| formula | space group | system | lab value | method | remark | result |
|---|---|---|---|---|---|---|
| CoNi5O8 | F-43m | -1% biaxial strain in the (111) plane | - | DFT-PBEsol | doubtful | cell volume per atom 9 Å³/atom |
| intermetallic MoCo | #62 | - | - | DFT-r2SCAN | - | calculated band gap Eg 0.0 eV |
| lithium manganese bismuth oxide LiMnBiO | #51 | - | - | DFT (LDA) | doubtful: it includes the strain energy of another functional's geometry | formation energy -1.0 eV per atom |
| rocksalt NaF | #225 | +1.6% biaxial strain in the (001) plane | - | PBEsol+D3(BJ) | - | conduction-band effective mass 0.56 mₑ |
| BaLaNiSbO6 | Cm | - | - | SOGGA11 | - | maximum local spin moment 1.595 Bohr magnetons |
| C3H3N3S3 | #2 | at 2 GPa | - | r²SCAN+D3(BJ) | without LO-TO splitting | highest optical phonon frequency at Γ 3319 cm⁻¹ |
| C5H3I2N | #42 | - | - | HSE06+D3(BJ) | - | calculated band gap Eg 3.9 eV |
| Ta2Cr3C2N3 | P3m1 | -2.25% biaxial strain in the (0001) plane | - | DFT-r2SCAN | - | cell volume per atom 9 Å³/atom |
| titanium palladium gallium antimonide Ti2Pd2GaSb | #40 | at 5 GPa | - | PET-OMat-S+D3(BJ) (machine-learned potential) | - | cell volume per atom 18 Å³/atom |
| CuAl2-type FeSn2 | - | -0.8% biaxial strain in the (001) plane | unstrained FeSn2 (I4/mcm): volume 18.97 Å³/atom (diffraction) | PET-OMat-S (machine-learned potential) | - | cell volume per atom 19 Å³/atom |
| ScPdGa | Pnma | - | - | DFT-r2SCAN | - | formation energy -0.9 eV per atom |
| InGa2TeSe2 | - | two-dimensional crystal | - | DFT-r2SCAN | doubtful | E_vac − E_VBM 5.5 eV |